Computed values

Q: What does PET-MAD-S 1.6 (machine-learned potential) give for wurtzite MgTe in P63mc (+2.4% biaxial strain in the (11-20) plane)?
A: The average volume per atom is 35 Å³/atom.
In the lab, unstrained MgTe (P63mc) shows a volume of 33.00 Å³/atom (diffraction).